First-principles data

Within PBE, orthorhombic InCr₂Sc₆ (Immm) is found to have a maximum atom-resolved spin moment of 2.100 μ_B. Within PBEsol, tetragonal AgInO (P4̄2m) is found to have a D(E) averaged from about 0.4 eV below to about 0.4 eV above E_F of 0.218 states/eV per atom. Within PBE, orthorhombic NiEr₃Ge₂ (Pnma) is found to have a cell parameter a of 11.27 Å, a lattice constant b of 4.133 Å and a c-axis lattice parameter of 11.19 Å. Within PBEsol, tetragonal NiTlSb₂ (P4̄m2) (using the TlAlSb₂ cell parameters) is found to have an elastic stiffness constant C13 of 6.25 GPa, an elastic stiffness constant C33 of 12.49 GPa, an elastic stiffness constant C44 of 6.68 GPa, a Poisson's ratio (Hill) of 0.249, a longitudinal sound speed in the polycrystalline material of 2.086 km s⁻¹ and a shear sound speed (polycrystalline) of 1.207 km s⁻¹. hexagonal TiSSe (P6̄m2) was studied in LDA (remark: doubtful), where its D(E) averaged from about 0.2 eV below to about 0.2 eV above E_F equals 0.413 states/eV per atom. CsCl-type LiAu was studied in PET-OMat-S (machine-learned potential), where its mean atomic volume equals 15.2 Å³/atom. hexagonal In₃I₂Br (P6̄m2) was studied in LDA, where its lowest zone-center optical phonon frequency (negative if imaginary) equals 34.56 cm^-1. marcasite-type FeP₂ (+4.5% (001) biaxial strain) was studied in PBEsol, where its distance from Fe to its farthest first-shell neighbor equals 2.321 Å and its lattice strain Δd/d_0 of the (001) planes equals -1.756 %. Within r2SCAN, WS3 (Pm-3m) (remark: doubtful: it includes the strain energy of another functional's geometry) is found to have a formation energy of -0.04 eV per atom. Within EAM (force field), θ-CuAl₂ (I4/mcm) is found to have a mean atomic volume of 15.8 Å³/atom. Experiment gives it a volume of 14.96 Å³/atom (diffraction). Within TPSS, B20 FeSi (+2% biaxial strain parallel to (111), zero out-of-plane strain) is found to have a theoretical minimum vertical band gap of 0.215 eV. Experimentally, unstrained FeSi (P213) has a smallest direct gap of 0.08 eV (single crystal, 4.2 K, infrared reflectivity and THz spectroscopy). Within PBE, NbC (P63/mmc) (on the lattice of NbN) is found to have a Debye temperature (elastic) of 618.5 K. As measured, unstrained NbC (NaCl type, Fm-3m) has a Debye temperature of 740 K (from elastic constants). monoclinic PdPtTi₂Si₄ (Pm) was studied in r²SCAN+rVV10 (remark: doubtful: it includes the strain energy of another functional's geometry), where its formation energy equals -0.51 eV per atom. orthorhombic ZnMnW (Ama2) was studied in PET-OMat-S (machine-learned potential), where its G_H equals 78.02 GPa and its E_Hill equals 205.6 GPa. trigonal ordered WS₀.₅Se₁.₅ (P3̄m1) was studied in LDA, where its theoretical bandgap equals 0.61 eV. pyrochlore Zr₂Y₂O₇ (-2.4% (001) biaxial strain) was studied in PBE0@PBE, where its theoretical minimum vertical band gap equals 5.175 eV. Within PBEsol, MnFe2Pd3Ni6 (Pmm2) is found to have a cell parameter a of 3.618 Å, a lattice constant b of 3.634 Å, a c-axis lattice parameter of 10.85 Å, a crystal density of 9.759 g/cm^3 and an average nearest-neighbor distance of 2.502 Å. Within SevenNet-0 (machine-learned potential), monoclinic Ni₂CoRuSi₈ (Cm) (uniaxially strained by +3% along [100]) is found to have a mean atomic volume of 13.7 Å³/atom. Within PBEsol, orthorhombic ordered Hf₀.₅Zr₀.₅O₂ (Cmmm) (uniaxially strained by +1.6% along [001]) is found to have a cell parameter a of 6.791 Å, a lattice constant b of 6.806 Å, a c-axis lattice parameter of 3.272 Å, a crystal density of 7.329 g/cm^3, an average nearest-neighbor distance of 2.082 Å and a d_min(O–first shell) of 2.069 Å. Within PBEsol, orthorhombic ordered Hf₀.₅Zr₀.₅NiAl (Amm2) (+1% (001) biaxial strain) is found to have a cell parameter a of 6.929 Å, a lattice constant b of 11.95 Å, a c-axis lattice parameter of 6.768 Å, a crystal density of 7.845 g/cm^3, an average nearest-neighbor distance of 2.549 Å and a d_min(Zr–first shell) of 2.690 Å. Within PBEsol, trigonal Pt₂EuKAs₂ (P3̄m1) is found to have a formation energy of -0.75 eV per atom. tetragonal Ba₃Si₂ (P4₃2₁2) was studied in PBEsol, where its mean atomic volume equals 32.4 Å³/atom. cubic BiAg₃ (Pm3̄m) was studied in r2SCAN, where its D(E) averaged from about 0.2 eV below to about 0.2 eV above E_F equals 0.291 states/eV per atom and its Fermi velocity averaged over the Fermi surface equals 11.03 10⁵ m/s. Co3NiCu (R3m) (+1.6% uniaxial strain along [0001], other dimensions held) was studied in PBE, where its D(E) averaged from about 0.2 eV below to about 0.2 eV above E_F equals 0.906 states/eV per atom, its spin polarization near the Fermi level equals -64.92 % and its maximum atom-resolved spin moment equals 1.631 μ_B. Within SevenNet-0 (machine-learned potential), tetragonal Ti₂BaKO₆ (P4/mmm) (+0.8% (001) biaxial strain) is found to have a mean atomic volume of 12.9 Å³/atom. BaSr3F8 (R-3m) (+1% biaxial strain in the (0001) plane, other dimensions held) was studied in PBEsol (remark: doubtful), where its reciprocal of the direction-averaged inverse hole effective mass equals 2.886 m_0. CdHgZn2Se4 (P3m1) was studied in PBE (remark: doubtful: the gap is so narrow that the bands may be inverted), where its electron effective mass equals 0.04 m_0. Within PBE+U, monoclinic CrTiLi₄O₆ (C2) is found to have a magnetic moment per atom of 0.17 Bohr magnetons per atom. trigonal Zr₂TaCGe₂ (P3m1) was studied in PBEsol, where its D(E) averaged from about 0.2 eV below to about 0.2 eV above E_F equals 0.738 states/eV per atom. Within r²SCAN+rVV10, H-LaBO₃ (P2₁/m) (remark: doubtful: it includes the strain energy of another functional's geometry) is found to have a formation energy of -3.41 eV per atom. hexagonal WAsI (P6̄m2) was studied in r2SCAN, where its D(E) averaged from about 0.2 eV below to about 0.2 eV above E_F equals 0.789 states/eV per atom. Within PBEsol, BiAlO3 (R3m) (+3% biaxial strain in the (0001) plane) is found to have a theoretical minimum vertical band gap of 2.996 eV.